| Crystal | Symmetry | System | Functional | Mean atomic volume [Å^3/atom] | experiment |
|---|---|---|---|---|---|
| monoclinic TiWTa2 | #12 | C2/m order with 44% unlike pairs | PET-OMAD-S (machine-learned potential) | 17 | - |
| GeSi5N8 | Pm | -3.6% biaxial strain in the (100) plane | DFT-PBEsol | 10 | - |
| monoclinic LuAlO3 (LuAP) | #8 | - | DFT-r2SCAN | 12 | - |
| cubic ordered Ge2.5Si0.5N4 | #216 | -3% biaxial strain in the (001) plane | DFT-PBE | 10 | - |
| hexagonal ordered FeSn0.5Si0.5 | #187 | - | DFT-PBEsol | 15 | - |
| BaPb | Cmcm | +0.8% biaxial strain in the (001) plane | DFT-PBEsol | 41 | - |
| TaNbW2Se8 | P-6m2 | - | GFN1-xTB (tight binding) | 18 | - |
| monoclinic NbTi3O8 | #12 | - | GFN1-xTB (tight binding) | 9 | - |
| Ge3Si | R3m | -2.25% biaxial strain in the (0001) plane | Tersoff (force field) | 21 | - |
| xanthoconite silver thioarsenite | - | -2% uniaxial strain along [001] | SevenNet-0 (machine-learned potential) | 23 | unstrained Ag3AsS3 (C2/c): volume = 21.53 Å³/atom (diffraction) |
| monoclinic titanium monoxide | - | -1% biaxial strain in the (001) plane | DFT-PBE | 11 | unstrained TiO (C2/m): volume = 10.80 Å³/atom (diffraction) |
| rhombohedral GaAlO3 | #155 | -1.2% biaxial strain in the (10-10) plane | DFT-PBE | 9 | - |
| tetragonal LuPb2SbO6 | #123 | - | DFT-r2SCAN | 14 | - |
| cubic SrTiO3 | Pm-3m | - | optB88-vdW | 12 | volume = 11.91 Å³/atom (diffraction) |
| monoclinic TiCu3O4 | #10 | - | MACE-MPA-0 (machine-learned potential) | 12 | - |
| monoclinic Co3NiSi8 | #12 | -0.5% biaxial strain in the (001) plane | SevenNet-0 (machine-learned potential) | 13 | - |